Compound & Symmetry & System & Theory & Remark & Result & observed \\
\hline
BaCaCr₂O₆ & P4/mmm, tetragonal & -3% isotropic strain within the (001) plane & PBE+U & not the ground state & mean density of states in a window of roughly ±0.2 eV centred on EF 0.212 states/eV per atom; spin polarisation near the Fermi level 48.19 % & - \\
GeBiInTe₄ & I4̄m2, tetragonal & - & DFT (PBEsol) & doubtful & mean density of states in a window of roughly ±0.2 eV centred on EF 0.419 states/eV per atom & - \\
MoAl & Cmmm, orthorhombic & - & rev-vdW-DF2 & - & mean density of states in a window of roughly ±0.2 eV centred on EF 0.571 states/eV per atom; average vF 6.125 10⁵ m/s & - \\
CrFeBSb & Pmn2₁, orthorhombic & - & DFT (PBE) & doubtful & mean density of states in a window of roughly ±0.2 eV centred on EF 0.685 states/eV per atom & - \\
TiBiFe2O6 & R3 & - & DFT (PBEsol) & - & mean density of states in a window of roughly ±0.2 eV centred on EF 0.778 states/eV per atom; spin polarisation near the Fermi level 17.95 %; largest single-site spin moment (m_max) 3.540 μB & - \\
Pt₂Ge₃ & P3̄m1, trigonal & - & DFT (PBEsol) & - & mean density of states in a window of roughly ±0.2 eV centred on EF 0.486 states/eV per atom & - \\
Cu₂ZnGeTe₄ & I4̄2m, tetragonal & +2.4% isotropic strain within the (001) plane & DFT-LDA & doubtful & mean density of states in a window of roughly ±0.2 eV centred on EF 0.093 states/eV per atom & - \\
NiCuAl₂ & P4/mmm, tetragonal & +1% (100) biaxial strain, out-of-plane dimension fixed & DFT (PBEsol) & - & mean density of states in a window of roughly ±0.2 eV centred on EF 0.225 states/eV per atom; average vF 9.226 10⁵ m/s; E_strain 2.497 meV/atom; average in-plane stress (σxx + σyy)/2 (tensile > 0) 3.128 GPa & - \\
ZrRh & Pm3̄m, cubic & - & r2SCAN meta-GGA & - & mean density of states in a window of roughly ±0.2 eV centred on EF 0.914 states/eV per atom; average vF 5.697 10⁵ m/s & - \\
HfTe₂ & P3̄m1, trigonal & - & DFT-LDA & - & mean density of states in a window of roughly ±0.2 eV centred on EF 0.305 states/eV per atom; average vF 5.529 10⁵ m/s & - \\
WCoCuAl & P4mm, tetragonal & +2% [100] uniaxial strain & revTPSS & - & mean density of states in a window of roughly ±0.2 eV centred on EF 0.540 states/eV per atom; average vF 3.733 10⁵ m/s & - \\
hcp Mg & P6₃/mmc, hexagonal & -1.6% isotropic strain within the (112̄0) plane & DFT (PBE) & - & mean density of states in a window of roughly ±0.2 eV centred on EF 0.379 states/eV per atom & - \\
LaFeO₃ & Pm3̄m, cubic & - & DFT (PBEsol) & - & mean density of states in a window of roughly ±0.2 eV centred on EF 0.482 states/eV per atom; spin polarisation near the Fermi level -63.79 %; largest single-site spin moment (m_max) 2.417 μB & LaFeO3 (orthorhombic perovskite, Pnma): ordered moment = 4.6 μB (for Fe) \\
CoVN2 & R-3m & - & DFT (PBEsol) & - & mean density of states in a window of roughly ±0.2 eV centred on EF 0.638 states/eV per atom; average vF 2.594 10⁵ m/s; spin polarisation near the Fermi level 24.57 %; largest single-site spin moment (m_max) 0.801 μB & - \\
Ti₄C₃N & R3̄m, rhombohedral & -1.5% isotropic strain within the (0001) plane & WC & - & mean density of states in a window of roughly ±0.2 eV centred on EF 0.220 states/eV per atom & - \\
Pb₃Sn & P4̄m2, tetragonal & - & r2SCAN meta-GGA & - & mean density of states in a window of roughly ±0.2 eV centred on EF 0.214 states/eV per atom & - \\